## CdZn2TeO6 in R3
r2SCAN-L results
electron band mass: 0.22 m₀

## La4NiPt3Si4 in C2
hybrid DFT (HSE06) results
V/N: 22 Å^3/atom

## Ti4Co7Ni in P2/m
PBEsol+DMFT results
largest lasting magnetic moment of any d shell in the paramagnetic regime: 0.250 μ_B
largest instantaneous d-electron local moment: 1.637 μ_B
effective mass enhancement: 1.402

## Pd4ScLi3 in Im-3m
DFT-PBEsol results
mass density: 7.277 g cm⁻³
mean nearest-neighbour distance: 2.631 Å
cell parameter a: 6.076 Å
mean nearest-neighbour (NN) distance of scandium for a coordination number of 8: 2.631 Å
mean nearest-neighbour (NN) distance of lithium for a coordination number of 8: 2.631 Å

## PtNb4 in Fmmm
PET-OMat-S (machine-learned potential) results
V/N: 18 Å^3/atom

## ZrHfY4N6 in C2/m, -3.6% biaxial strain in the (001) plane
DFT (r2SCAN) results
remark: without LO-TO splitting
highest phonon wavenumber at q = 0 (without LO–TO splitting): 610 cm⁻¹

## Ba2AgO2F in R-3m
DFT (r2SCAN) results
remark: doubtful
electron band mass: 0.99 m₀

## ZrSc3In2Al2 in I4mm
hybrid DFT (HSE06) results
B_0: 83 GPa

## cubic Sr2Si in Fm-3m, +0.8% biaxial strain in the (001) plane
DFT-PBEsol results
V/N: 36 Å^3/atom
measured: unstrained Sr2Si (Pnma): volume = 33.35 Å³/atom (diffraction)

## NbTi5 in P-62m
PET-OMAD-S (machine-learned potential) results
remark: without LO-TO splitting
highest phonon wavenumber at q = 0 (without LO–TO splitting): 280 cm⁻¹

## Sn6S3TeSe2 in Cm
PET-MAD-S 1.6 (machine-learned potential) results
B_0: 28 GPa

## CuLi4AsBrCl in Imm2
DFT (LDA) results
V/N: 20 Å^3/atom